Computed values

Formula	Space group	Case	Method	Remark	Result	measured
hexagonal diamond (carbon)	-	-	GW (G0W0@PBE)	-	computed min. direct gap 6.671 eV	C (diamond, Fd-3m): smallest direct gap = 7.02 eV (single crystal, 295 K, reflectance)
CaMg$_3$O$_8$	R$\bar{3}$	-	SevenNet-l3i5 (machine-learned potential)	-	E$_{form}$ -1.76 eV per atom	-
WNb$_3$S$_7$Se	P3m1	under biaxial strain of -0.5% in the (0001) plane	PBE+D3(BJ)	-	ΔE vs. the undeformed cell 0.898 meV atom⁻¹; average in-plane stress (tensile positive) -1.252 GPa	-
VTaO$_4$	Cmmm	-	AM05	-	net spin moment 0.32 Bohr magnetons per atom	-
CaCu5-type LaNi5	P6/mmm	-1.5% biaxial strain in the (11-20) plane	GGA-PBEsol	doubtful: the average over energy may be far from the value at the Fermi level itself, and can even change the other way	average DOS within approximately ±0.2 eV of the Fermi level 1.073 states/eV per atom	-
Mg$_3$FeTe$_4$	P$\bar{4}$m2	-	MACE-MPA-0 (machine-learned potential)	-	mean atomic volume 33.0 Å^3/atom	-
MgAgZnPb	F$\bar{4}$3m	-	optB88-vdW	doubtful: it includes the strain energy of another functional's geometry	E$_{form}$ 0.09 eV per atom	-
h-BN-type magnesium oxide	-	at 4 gigapascals	r²SCAN	-	mean atomic volume 10.7 Å^3/atom	MgO (Fm-3m) at ambient pressure: volume = 9.33 Å³/atom (298 K, diffraction)